With PBEsol, we obtain for NaC2O2 [C2/m] a calculated Eg of 2.25 eV.
Calculations on Sn2Se3 [R-3m] with rVV10 yield a second-order elastic constant C33 of 46.57 GPa, a second-order elastic constant C44 of 3.07 GPa and a Poisson's ratio (Voigt–Reuss–Hill average) of 0.398.
With MS1, we obtain for RbPBr6 [C2/m] (+1.5% biaxial strain in the (001) plane) a total energy per atom referenced to zero strain of 0.239 meV/atom and a half-trace of the in-plane stress tensor (compression negative) of 0.118 GPa.
With r2SCAN+D3(BJ), we obtain for Bi₂O₂Se [I4/mmm, No. 139] (uniaxial [100] strain of +1%) a total energy per atom referenced to zero strain of 0.729 meV/atom and an applied uniaxial stress (σ > 0 for tension) of 1.287 GPa.
With r2SCAN, we obtain for Ti₂FeIr₂CuGa₂ [P4̄m2, No. 115] an atomic volume of 13.6 Å^3/atom.
Calculations on La₃AuCu₂ [P4/mmm, No. 123] with vdW-DF2 yield a formation enthalpy of -0.52 eV atom⁻¹.
Calculations on TiCoGe [P6̄2m, No. 189] (biaxial ε∥ = +1.2%, (0001) plane) with BEEF-vdW yield a spin polarization around the Fermi energy of 13.36 %, a maximum spin magnetic moment on a single atom of 0.465 μ_B, a total energy per atom referenced to zero strain of 1.695 meV/atom and a half-trace of the in-plane stress tensor (compression negative) of 1.906 GPa.
Calculations on Sr₂BiNbO₆ [R3̄, No. 148] with r2SCAN yield a directionally averaged hole effective mass (harmonic mean) of 0.437 m_e.
Calculations on ScGeSe₃ [Cmc2₁, No. 36] with r2SCAN+rVV10 yield a distance from Se to its farthest first-shell neighbor of 3.039 Å.
Calculations on MgAgCu [P4/nmm, No. 129] with PET-MAD-S 1.6 (machine-learned potential) yield an atomic volume of 15.8 Å^3/atom.
Calculations on ordered Mg₀.₇₅Cd₀.₂₅Te₀.₂₅S₀.₇₅ [R3m, No. 160] (uniaxial [112̄0] strain of -1%) with r2SCAN50 yield a calculated Eg of 4.86 eV.
With HSE06, we obtain for LaTeSe2O [P4/nmm] a mean density of states in a window of roughly ±0.2 eV centred on EF of 0.126 states/eV per atom.
With PBEsol, we obtain for SnMgSSe [P4̄m2, No. 115] a calculated Eg of 0.28 eV.
Calculations on CeSH [P63/mmc] with WC yield a mean density of states in a window of roughly ±0.2 eV centred on EF of 1.966 states/eV per atom, a spin polarization around the Fermi energy of 86.92 % and a maximum spin magnetic moment on a single atom of 0.832 μ_B.
With LDA, we obtain for TlGaAl₃As₅ [Imm2, No. 44] an atomic volume of 23.6 Å^3/atom.
Calculations on ScCu2AlO4 [P-3m1] with v2-sregTM yield a CBM effective mass of 0.62 m_e.
With r2SCAN+D3(BJ), we obtain for CSe [Pnma, No. 62] a lattice parameter along the a axis of 8.025 Å, a ρ_calc of 2.778 g/cm^3, a mean nearest-neighbour (NN) spacing of 1.667 Å, a shortest C–X distance (X in the first shell) of 1.667 Å and a distance from C to its farthest first-shell neighbor of 1.667 Å.
With HSE06, we obtain for ordered AlP₀.₄As₀.₄Sb₀.₂ [R3m, No. 160] a formation enthalpy of -0.56 eV atom⁻¹.
With PBEsol, we obtain for Hf₂B [R3̄m, No. 166] a formation enthalpy of -0.52 eV atom⁻¹.
Calculations on InGaZnO₄ [R3m, No. 160] (uniaxial [0001] strain of +2%) with PET-OMAD-S+D3(BJ) (machine-learned potential) yield a lattice thermal conductivity (κxx + κyy + κzz)/3 at 300 K of 18.78 W/m·K, a 300 K lattice thermal conductivity (LTC) transverse to the c axis of 22.91 W/m·K, a lattice thermal conductivity parallel to c (300 K) of 10.51 W/m·K and an average lattice thermal conductivity of the isotopically pure crystal at 300 K of 19.25 W/m·K.
With LAK, we obtain for Mo₆AlSn [Pm3̄, No. 200] a formation enthalpy of -0.08 eV atom⁻¹.
Calculations on CuIn2SnBi [P3m1] with PBEsol (remark: without LO-TO splitting) yield a maximum zone-center phonon frequency (no LO-TO splitting) of 168 1/cm.
With PBEsol, we obtain for MnFe₂CuN [P4/mmm, No. 123] a softest optical mode frequency at q = 0 (negative if unstable) of 126.0 1/cm.
With mBEEF, we obtain for Cs2Ca2AsBi [P4mm] an atomic volume of 42.3 Å^3/atom.
Calculations on NiCu₂Al₃ [Cmmm, No. 65] with PBEsol (remark: without LO-TO splitting) yield a maximum zone-center phonon frequency (no LO-TO splitting) of 332 1/cm.
Calculations on MgSbS₂Cl [C2/m, No. 12] with r2SCAN yield an atomic volume of 22.9 Å^3/atom.
With mTASK, we obtain for YAlO₃ [P2₁/m, No. 11] a CBM effective mass of 0.98 m_e.
Calculations on Ba₂ZrGeO₆ [Fm3̄m, No. 225] with vdW-DF-cx yield a formation enthalpy of -3.06 eV atom⁻¹.
Calculations on TiPt3 [I4/mmm] with r2SCAN+D3(BJ) yield an atomic volume of 14.9 Å^3/atom. In the lab, TiPt3 (P-3m1) shows a volume of 14.61 Å³/atom (diffraction).
Calculations on HfTi2Zn [P4/mmm] with PBEsol yield an atomic volume of 16.8 Å^3/atom.
With HSE06, we obtain for CdYZn₄ [P6/mmm, No. 191] a softest optical mode frequency at q = 0 (negative if unstable) of 79.98 1/cm.
With PBEsol, we obtain for cinnabar-type CdTe (uniaxial [11̄00] strain of +1%) a softest optical mode frequency at q = 0 (negative if unstable) of 15.43 1/cm.